DFT results

formula; space group; case; expt.; method; result
C₂N₄O₄S₃; C2/c, monoclinic; at a pressure of 1.5 GPa; C2N4O4S3 (C2/c) at ambient pressure: volume 15.61 Å³/atom (293 K, diffraction); rVV10; average volume per atom 13.8 A^3/atom
Zr₂TiPd₂Si₃; Cmc2₁, orthorhombic; -; -; MACE-MPA-0 (machine-learned potential); lowest optical-branch frequency at the BZ center (negative for an imaginary mode) 67.60 cm-1